DFT results

| formula | space group | case | expt. | functional | remark | result |
|---|---|---|---|---|---|---|
| monoclinic Ge2 In1 O7 Sc1 | C2, #5 | - | - | DD-RSH-CAM | - | computed largest eigenvalue gap in the neighborhood of the Fermi level 6.521 eV; computed HOMO-LUMO gap 6.521 eV |
| tetragonal ordered RbMg<sub>0.5</sub>Cd<sub>0.5</sub>F<sub>3</sub> | P4/mmm, #123 | Br<sub>F</sub> (next to 2 Cd), 1-in-18 replacement | - | mBEEF | - | computed largest eigenvalue gap in the neighborhood of the Fermi level 5.055 eV; computed HOMO-LUMO gap 5.055 eV |
| monoclinic In1 K1 P1 | C2/m, #12 | Ba<sub>K</sub>, 1-in-12 replacement | - | hybrid DFT (HSE06) | - | computed largest eigenvalue gap in the neighborhood of the Fermi level 0.895 eV; computed HOMO-LUMO gap 0.000 eV |
| orthorhombic Cs2 Se3 Zr1 | Cmcm, #63 | Hf<sub>Zr</sub>, 1-in-4 replacement | - | hybrid DFT (HSE06) | - | computed largest eigenvalue gap in the neighborhood of the Fermi level 2.267 eV; computed HOMO-LUMO gap 2.267 eV |
| elpasolite-type K<sub>2</sub>LiFeF<sub>6</sub> | - | neutral V<sub>Li</sub>, simulation box of 40 atoms | - | DFT-PBEsol | doubtful | computed largest eigenvalue gap in the neighborhood of the Fermi level 1.178 eV |
| InGa3Te3Se | P3m1 | - | - | CAM-B3LYP | - | computed largest eigenvalue gap in the neighborhood of the Fermi level 3.463 eV; computed HOMO-LUMO gap 3.463 eV |
| monoclinic ordered Sn<sub>0.25</sub>Ge<sub>0.25</sub>Si<sub>0.5</sub>O<sub>2</sub> | P2, #3 | neutral V<sub>Si</sub> (site 2 of 2), simulation box of 24 atoms | - | LAK | - | computed largest eigenvalue gap in the neighborhood of the Fermi level 2.869 eV; computed HOMO-LUMO gap 0.897 eV |
| trigonal Ca1 F6 In1 V1 | P312, #149 | - | - | DFT (r2SCAN) | doubtful | computed largest eigenvalue gap in the neighborhood of the Fermi level 1.177 eV |
| K2TaNbO6 | I4mm | - | KTa0.5Nb0.5O3 (alloy): band gap 3.6 eV | hybrid DFT (HSE06) | - | computed largest eigenvalue gap in the neighborhood of the Fermi level 2.967 eV; computed HOMO-LUMO gap 2.967 eV |
| hexagonal Na1 P1 Zn1 | P6<sub>3</sub>/mmc, #194 | neutral Kr<sub>i</sub>, simulation box of 24 atoms | - | DD-r2SCANH | - | computed largest eigenvalue gap in the neighborhood of the Fermi level 1.947 eV; computed HOMO-LUMO gap 1.947 eV |
| β-Y<sub>2</sub>Si<sub>2</sub>O<sub>7</sub> | - | vanadium atom occupying a Si lattice site, 1-in-6 replacement | - | DD-r2SCANH | - | computed largest eigenvalue gap in the neighborhood of the Fermi level 5.290 eV; computed HOMO-LUMO gap 5.290 eV; M<sub>tot</sub> per cell 1 Bohr magnetons; maximum atom-resolved spin moment 0.804 Bohr magnetons |
| alpha-PbO2-type GeO<sub>2</sub> | Pbcn, #60 | - | GeO2 (rutile, P42/mnm): band gap 4.68 eV | LAK | - | computed largest eigenvalue gap in the neighborhood of the Fermi level 3.151 eV; computed HOMO-LUMO gap 3.151 eV |
| cinnabar HgTe | - | - | HgTe (F-43m): band gap 0.0 eV (300 K) | hybrid DFT (HSE06) | - | computed largest eigenvalue gap in the neighborhood of the Fermi level 1.449 eV; computed HOMO-LUMO gap 1.449 eV |
| orthorhombic ordered Sc<sub>0.4</sub>Al<sub>0.6</sub>N | Imm2, #44 | S<sub>N</sub> (next to 4 Al), 1-in-25 replacement | - | r2SCAN+rVV10 | - | computed largest eigenvalue gap in the neighborhood of the Fermi level 3.034 eV; computed HOMO-LUMO gap 0.000 eV |
| cubic Ag1 B1 C4 N4 | P-43m, #215 | As<sub>N</sub>, 1-in-16 replacement | - | hybrid DFT (HSE06) | - | computed largest eigenvalue gap in the neighborhood of the Fermi level 4.889 eV; computed HOMO-LUMO gap 4.889 eV |
| Hf3PtSe8 | P-3m1 | - | - | HSE06+D3(BJ) | - | computed largest eigenvalue gap in the neighborhood of the Fermi level 0.738 eV; computed HOMO-LUMO gap 0.738 eV |
| trigonal S10 Sn3 Ti2 | P-3m1, #164 | neutral S<sub>Sn</sub> (site 2 of 2), simulation box of 45 atoms | - | DFT (LDA) | - | computed largest eigenvalue gap in the neighborhood of the Fermi level 0.275 eV; computed HOMO-LUMO gap 0.275 eV |
| rhombohedral Bi1 O3 Sc1 | R-3, #148 | neutral V<sub>Sc</sub>, simulation box of 30 atoms | - | hybrid DFT (HSE06) | - | computed largest eigenvalue gap in the neighborhood of the Fermi level 1.341 eV; computed HOMO-LUMO gap 1.002 eV; M<sub>tot</sub> per cell 0.999 Bohr magnetons; maximum atom-resolved spin moment 0.180 Bohr magnetons |
| Pb4S2SeTe | P-1 | neutral Se vacancy, 32-atom cell | - | rev-vdW-DF2 | - | computed largest eigenvalue gap in the neighborhood of the Fermi level 0.384 eV; computed HOMO-LUMO gap 0.384 eV |
| trigonal ordered ZnSe<sub>0.5</sub>Te<sub>0.5</sub> | P3m1, #156 | neutral Te<sub>Se</sub>, simulation box of 36 atoms | undoped ZnSe0.5Te0.5 (alloy, F-43m): band gap 2.3 eV | hybrid DFT (HSE06) | - | computed largest eigenvalue gap in the neighborhood of the Fermi level 1.539 eV; computed HOMO-LUMO gap 1.539 eV |
| trigonal ordered Cd<sub>0.5</sub>Zn<sub>0.5</sub>S<sub>0.625</sub>Te<sub>0.375</sub> | P3m1, #156 | neutral V<sub>Zn</sub> (next to 4 Te), simulation box of 48 atoms | - | HISS | doubtful: the run may have ended in a false, metastable or unconverged electronic or spin state | computed largest eigenvalue gap in the neighborhood of the Fermi level 0.717 eV; computed HOMO-LUMO gap 0.000 eV; M<sub>tot</sub> per cell 0.000 Bohr magnetons; maximum atom-resolved spin moment 0.025 Bohr magnetons |
| rutile-type SiO<sub>2</sub> | - | - | optical gap 8.75 eV (single crystal, 290 K, optical absorption threshold) | DD-RSH-CAM | - | computed largest eigenvalue gap in the neighborhood of the Fermi level 9.647 eV; computed HOMO-LUMO gap 9.647 eV |
| rhombohedral Cu1 O1 S1 Sc1 | R-3m, #166 | Se<sub>O</sub>, 1-in-8 replacement | - | M06 | - | computed largest eigenvalue gap in the neighborhood of the Fermi level 2.720 eV; computed HOMO-LUMO gap 2.720 eV |
| WMo3Se4Te4 | Pmm2 | neutral Se-on-Te antisite (next to 1 Mo and 2 W), 24-atom cell | - | rev-vdW-DF2 | - | computed largest eigenvalue gap in the neighborhood of the Fermi level 0.766 eV; computed HOMO-LUMO gap 0.766 eV |
| chalcopyrite MgSiP<sub>2</sub> | - | Pd<sub>Si</sub>, 1-in-16 replacement | undoped MgSiP2 (chalcopyrite, I-42d): band gap 2.03 eV | DFT (r2SCAN) | doubtful | computed largest eigenvalue gap in the neighborhood of the Fermi level 0.538 eV |
| monoclinic Cu2 Ge1 K2 S4 | P2/c, #13 | Al<sub>Ge</sub>, 1-in-4 replacement | undoped Cu2 Ge1 K2 S4 (monoclinic): band gap 2.3 eV (single crystal) | ωB97X | doubtful | computed largest eigenvalue gap in the neighborhood of the Fermi level 4.724 eV |
| NaYO2 | C2/c | neutral Y vacancy (site 1 of 2), 32-atom cell | - | hybrid DFT (HSE06) | - | computed largest eigenvalue gap in the neighborhood of the Fermi level 4.376 eV; computed HOMO-LUMO gap 0.222 eV; M<sub>tot</sub> per cell 3 Bohr magnetons; maximum atom-resolved spin moment 0.690 Bohr magnetons |
| rhombohedral Nb1 Rb3 Se3 Te1 | R3m, #160 | neutral Te<sub>Se</sub>, simulation box of 32 atoms | - | SCAN+rVV10 | - | computed largest eigenvalue gap in the neighborhood of the Fermi level 1.926 eV; computed HOMO-LUMO gap 1.926 eV |
| TiO<sub>2</sub>-II | - | Co<sub>Ti</sub>, 1-in-8 replacement | TiO2 (Pbcn): optical gap 3.18 eV (nanostructure, roughly, taken as an indirect gap, at an unstated temperature, by EELS and diffuse reflectance, on a nanocrystalline powder) | DFT-PBEsol | doubtful | computed largest eigenvalue gap in the neighborhood of the Fermi level 0.616 eV |
| orthorhombic C1 N1 | Pnnm, #58 | Ga<sub>N</sub>, 1-in-24 replacement | - | DSH | - | computed largest eigenvalue gap in the neighborhood of the Fermi level 4.952 eV; computed HOMO-LUMO gap 4.952 eV |
| orthorhombic Cu2 Hg1 S4 Si1 | Pmn2<sub>1</sub>, #31 | Fe<sub>Hg</sub>, 1-in-4 replacement | - | HISS | - | computed largest eigenvalue gap in the neighborhood of the Fermi level 2.476 eV; computed HOMO-LUMO gap 2.476 eV; M<sub>tot</sub> per cell 4 Bohr magnetons; maximum atom-resolved spin moment 3.608 Bohr magnetons |
| Hg3Zn4Te7 | Cm | Al substituting for Zn (site 1 of 4), 1 in 12 | - | hybrid DFT (HSE06) | - | computed largest eigenvalue gap in the neighborhood of the Fermi level 0.655 eV; computed HOMO-LUMO gap 0.000 eV |